Calculated properties

EAM (force field) run on TaAu5 (Amm2) finished: volume = 17.5 Å³/atom
PET-MAD-S 1.6 (machine-learned potential) run on Cu5Au3In (Imm2) finished: volume = 14.7 Å³/atom
MACE-MPA-0 (machine-learned potential) run on TaRuAu (I4mm) finished: volume = 16.5 Å³/atom
SevenNet-l3i5 (machine-learned potential) run on Ga₂InAs₂Sb (I4̄m2, no. 119) finished: volume = 27.6 Å³/atom
DFT (PBEsol) run on CdTe (P42/mnm) finished: volume = 36.1 Å³/atom; vs lab value: CdTe (F-43m): volume 34.01 Å³/atom (diffraction)
BEEF-vdW run on Zr8MoWGe6 (I-42m) finished: volume = 18.7 Å³/atom
SevenNet-0 (machine-learned potential) run on Cd₈S₂O₃SeTe₂ (Pmm2, no. 25) (remark: doubtful: it relaxed to a cell whose proportions differ from the given one's by over 8%) finished: volume = 25.0 Å³/atom
DFT (PBEsol) run on Si5GeC4 (Imm2) finished: volume = 11.8 Å³/atom
PET-MAD-S 1.6 (machine-learned potential) run on Cd₂SrAs₂ (P3̄m1, no. 164) finished: volume = 25.8 Å³/atom
r2SCAN meta-GGA run on hafnium monoxide (P6̄2m, no. 189) (remark: doubtful) finished: volume = 12.4 Å³/atom
MACE-MPA-0 (machine-learned potential) run on Bi₃O₄I (P4/mmm, no. 123) finished: volume = 20.0 Å³/atom
MACE-MPA-0 (machine-learned potential) run on Mn2Ge (P-62m) (remark: doubtful: it relaxed to a cell whose proportions differ from the given one's by over 8%) finished: volume = 13.6 Å³/atom